Simulation summary

Within GGA-PBEsol, Ti3Ru in Cmcm, No. 63 is found to have a formation energy of -0.37 eV/atom.
Within HSE06, LaCuO in P4/nmm, No. 129 is found to have a computed band gap of 0.00 eV.
Within r²SCAN, YFe2Si2 in I4/mmm, No. 139 is found to have a lattice constant a of 3.955 Å, a lattice constant c of 9.430 Å, a density of 5.781 g/cm³ and a mean distance to the nearest neighbour of 2.411 Å. Measurements on it find a = 3.91, c = 9.92 Å (powder).
Within HSE06, Ni2Co3Pd in P-6m2 (-1.5% biaxial strain in the (11-20) plane) (remark: doubtful: the run may have ended in a false, metastable or unconverged electronic or spin state) is found to have a density of states within about 0.2 eV of the Fermi level of 0.362 states/eV per atom, a spin polarisation near the Fermi level of -33.01 %, a largest spin moment on one atom of 2.263 μB, an energy relative to the unstrained cell of -159.9 meV/atom and a mean in-plane stress, positive in tension of 4.406 GPa.
Within MS-B86bl, MgPd5Te in P4/mmm, No. 123 is found to have a formation energy of -0.50 eV/atom.
Within GGA-PBEsol, SrIrGe2 in R-3m, No. 166 (under biaxial strain of +0.75% in the (0001) plane) is found to have a lattice constant a of 4.203 Å, a lattice constant c of 16.31 Å, a density of 8.485 g/cm³, a mean distance to the nearest neighbour of 2.687 Å, a shortest distance from Sr to its first shell of neighbours of 3.114 Å and a longest distance from Sr to its first shell of neighbours of 3.114 Å.
Within GGA-PBEsol, ordered In0.125Al0.875As0.625Sb0.375 in R3m, No. 160 is found to have a volume of 25.8 Å³/atom.
Pt2CoAl3 in P4/mmm, No. 123 (uniaxial [110] strain of +0.75%) was studied in HISS, where its computed band gap equals 0.00 eV.
Within BLYP, BaAg5 in F-43m, No. 216 (remark: without LO-TO splitting) is found to have a highest zone-center phonon of 171 cm-1.
Within r²SCAN, Ag2CrO2 in P-3m1, No. 164 is found to have a volume of 13.0 Å³/atom.
WNbCSi in Pmm2, No. 25 was studied in PET-MAD-S 1.6 (machine-learned potential) (remark: without LO-TO splitting), where its highest zone-center phonon equals 614 cm-1.
Ba2ZnWO6 in Fm-3m (+1.2% biaxial strain in the (110) plane) was studied in PET-OMAD-S (machine-learned potential), where its lowest optical phonon at the zone centre (negative if imaginary) equals 97.55 cm⁻¹.